When ScCl3 (R-3, no. 148) is calculated with r2SCAN+D3(BJ), the lattice constant a is 6.350 Å, the cell parameter along the c axis is 17.55 Å, the density is 2.460 g/cm3, the average nearest-neighbor distance is 2.489 Å and the avg. distance from Sc to its 6 NNs is 2.489 Å. Measurements on it find a = 6.378, c = 17.79 Å (293 K, diffraction) and a density of 2.4 g/cm³ (298 K).
We ran r2SCAN on a calcium dopant on a strontium site (3-fold site) in Sr5Bi3 (P6_3/mcm, no. 193) (1 out of 20) and found that its lattice constant a is 9.704 Å, its cell parameter along the c axis is 7.569 Å, its average bond length at the dopant site (3 nearest neighbors) is 3.297 Å and its lattice volume change on a per-atom basis is -0.636 %.
When SrCu12 (C2/m, no. 12) is calculated with PBEsol, the lattice constant a is 9.713 Å, the lattice parameter b is 8.448 Å and the cell parameter along the c axis is 4.796 Å.
When In4PAs3 (Pmn21) is calculated with HSE06, the lattice constant a is 4.284 Å, the lattice parameter b is 17.14 Å, the cell parameter along the c axis is 6.048 Å, the density is 5.348 g/cm3, the average nearest-neighbor distance is 2.608 Å and the minimum nearest-neighbour distance is 2.565 Å.
We ran r2SCAN on Pd6Ge2Sb (P-62m, no. 189) and found that its lattice constant a is 7.029 Å, its cell parameter along the c axis is 3.347 Å, its density is 10.50 g/cm3, its average nearest-neighbor distance is 2.565 Å and its minimum nearest-neighbour distance is 2.475 Å.
When a bismuth dopant on a selenium site in PdSiS2Se (C2/m, no. 12) (1 out of 6) is calculated with r2SCAN+rVV10, the lattice constant a is 14.28 Å, the lattice parameter b is 3.395 Å, the cell parameter along the c axis is 9.496 Å, the average bond length at the dopant site (3 nearest neighbors) is 2.679 Å and the lattice volume change on a per-atom basis is 1.714 %.
When B substituting for Si in Sr2ZnSi2O7 (P-421m) (1 in 8) is calculated with HSE06, the lattice constant a is 7.984 Å, the cell parameter along the c axis is 5.165 Å, the average bond length at the dopant site (4 nearest neighbors) is 1.470 Å and the lattice volume change on a per-atom basis is -1.151 %.
We ran r2SCAN+D3(BJ) on ordered Zr0.6Ti0.4S2 (P-1, no. 2) and found that its lattice constant a is 3.578 Å, its lattice parameter b is 6.814 Å and its cell parameter along the c axis is 13.64 Å.
When a strontium dopant on a barium site in Ba2Zn7In (C222, no. 21) (1 out of 6) is calculated with r2SCAN, the lattice constant a is 6.337 Å, the lattice parameter b is 6.380 Å, the cell parameter along the c axis is 11.12 Å, the average bond length at the dopant site (17 nearest neighbors) is 3.506 Å and the lattice volume change on a per-atom basis is -1.342 %.
We ran r2SCAN+D3(BJ) on an antimony dopant on an arsenic site (site 3 of 3) in ScAs3S6 (P2_1/m, no. 11) (1 out of 12) and found that its lattice constant a is 10.85 Å, its lattice parameter b is 3.537 Å, its cell parameter along the c axis is 11.45 Å, its average bond length at the dopant site (5 nearest neighbors) is 2.684 Å and its lattice volume change on a per-atom basis is 1.257 %.
We ran r2SCAN on Hf4Zr2CN5 (C2/m) and found that its lattice constant a is 5.588 Å, its lattice parameter b is 9.719 Å and its cell parameter along the c axis is 5.586 Å.
We ran r2SCAN on a molybdenum dopant on a platinum site in PtCu3 (Pm-3m, no. 221) (1 out of 8) and found that its lattice constant a is 3.686 Å, its average bond length at the dopant site (12 nearest neighbors) is 2.601 Å and its lattice volume change on a per-atom basis is 0.186 %.
We ran r2SCAN on a scandium dopant on a zinc site in chalcopyrite ZnSiP2 (I-42d, no. 122) (1 out of 8) and found that its lattice constant a is 5.430 Å, its cell parameter along the c axis is 10.43 Å, its average bond length at the dopant site (4 nearest neighbors) is 2.514 Å and its lattice volume change on a per-atom basis is 1.853 %.
When Cd3Hg3Se2Te4 (P1, no. 1) is calculated with PBEsol, the lattice constant a is 4.392 Å, the lattice parameter b is 7.647 Å and the cell parameter along the c axis is 10.94 Å.
We ran PBEsol on a bromine dopant on an oxygen site (site 3 of 5) in K2MgH4Cr2O10 (P-1, no. 2) (1 out of 20) and found that its lattice constant a is 5.725 Å, its lattice parameter b is 6.443 Å, its cell parameter along the c axis is 7.534 Å, its average bond length at the dopant site (3 nearest neighbors) is 2.402 Å and its lattice volume change on a per-atom basis is 4.354 %.
When a manganese dopant on a copper site in CuAl5 (P-3m1, no. 164) (1 out of 4) is calculated with r2SCAN, the lattice constant a is 2.807 Å, the cell parameter along the c axis is 13.29 Å, the average bond length at the dopant site (12 nearest neighbors) is 2.707 Å and the lattice volume change on a per-atom basis is 0.424 %.
We ran PBEsol on a manganese dopant on an iridium site (next to 6 Cu and 6 Ir) in Ir3Cu2 (R-3m, no. 166) (1 out of 21) and found that its lattice constant a is 2.670 Å, its cell parameter along the c axis is 31.96 Å, its average bond length at the dopant site (12 nearest neighbors) is 2.633 Å and its lattice volume change on a per-atom basis is -0.270 %.
We ran PBEsol on NaAgAlBS4 (C2) and found that its lattice constant a is 8.010 Å, its lattice parameter b is 9.429 Å, its cell parameter along the c axis is 5.665 Å, its density is 3.258 g/cm3, its average nearest-neighbor distance is 2.146 Å and its avg. distance from Ag to its 4 NNs is 2.613 Å.
When Zr5Ga3 (P6_3/mcm, no. 193) is calculated with r2SCAN, the lattice constant a is 8.098 Å and the cell parameter along the c axis is 5.748 Å. In experiments on it, a = 8.076, c = 5.742 Å (Mn5Si3 type).
When a gold dopant on a ruthenium site (site 1 of 2) in Hf5Ru3 (P4/mmm, no. 123) (1 out of 12) is calculated with r2SCAN, the lattice constant a is 3.250 Å, the cell parameter along the c axis is 13.76 Å, the average bond length at the dopant site (8 nearest neighbors) is 2.865 Å and the lattice volume change on a per-atom basis is 0.956 %.
We ran r2SCAN on a nickel dopant on a rhodium site in TaMn4Rh (F-43m, no. 216) (1 out of 4) and found that its lattice constant a is 6.621 Å, its average bond length at the dopant site (16 nearest neighbors) is 2.756 Å and its lattice volume change on a per-atom basis is -0.623 %.
We ran r2SCAN on a zinc dopant on a gallium site (site 3 of 3) in Ga3AlAs2Sb2 (Pm, no. 6) (1 out of 12) and found that its lattice constant a is 7.196 Å, its lattice parameter b is 4.157 Å, its cell parameter along the c axis is 7.280 Å, its average bond length at the dopant site (4 nearest neighbors) is 2.534 Å and its lattice volume change on a per-atom basis is -0.435 %.
We ran r2SCAN on Hf5NbN6 (P-6m2, no. 187) and found that its lattice constant a is 3.112 Å and its cell parameter along the c axis is 16.38 Å.
We ran r2SCAN on a cobalt dopant on a nickel site in Nb5Ni4P4 (P-1, no. 2) (1 out of 8) and found that its lattice constant a is 3.509 Å, its lattice parameter b is 7.226 Å, its cell parameter along the c axis is 7.244 Å, its average bond length at the dopant site (3 nearest neighbors) is 2.185 Å and its lattice volume change on a per-atom basis is -0.126 %.
We ran r2SCAN on YRh2GaSi (P4/nmm, no. 129) and found that its lattice constant a is 4.085 Å and its cell parameter along the c axis is 10.14 Å.
When Hf2RhAu3 (P4mm, no. 99) is calculated with r2SCAN, the lattice constant a is 3.498 Å and the cell parameter along the c axis is 8.711 Å.
When a tellurium dopant on an iodine site in RaBiO2I (Cmcm, no. 63) (1 out of 8) is calculated with HSE06, the lattice constant a is 6.191 Å, the lattice parameter b is 14.99 Å, the cell parameter along the c axis is 5.854 Å, the average bond length at the dopant site (21 nearest neighbors) is 4.172 Å and the lattice volume change on a per-atom basis is 0.399 %.
When MgCd2HgTe4 (I-42m, no. 121) is calculated with r2SCAN, the lattice constant a is 6.560 Å and the cell parameter along the c axis is 13.00 Å.
When Sb substituting for Si in Co2ZnSi (Fm-3m) (1 in 8) is calculated with PBEsol, the lattice constant a is 5.606 Å, the average bond length at the dopant site (8 nearest neighbors) is 2.499 Å and the lattice volume change on a per-atom basis is 2.747 %.
We ran r2SCAN on anhydrous phase B-type Mg14Ge5O24 and found that its lattice constant a is 10.22 Å, its lattice parameter b is 14.51 Å and its cell parameter along the c axis is 5.942 Å. In experiments on Mg14Ge5O24 (Pbam), a = 10.231, b = 14.52, c = 5.947 Å (diffraction, on the paper's own axes).
When Ti2Pd2Au2InAl (P-4m2, no. 115) is calculated with r2SCAN, the lattice constant a is 4.409 Å and the cell parameter along the c axis is 6.766 Å.
We ran r2SCAN on BaAuSbSe3 (P2_1/m, no. 11) and found that its lattice constant a is 8.550 Å, its lattice parameter b is 4.104 Å and its cell parameter along the c axis is 10.15 Å.